C10H8N4I4 (P-1): calculated and measured properties

### Volume
| source | value | notes |
|---|---|---|
| r²SCAN+rVV10 | 14.81 Å³/atom | calculated |
| lab | 15.73 Å³/atom | 100 K, diffraction |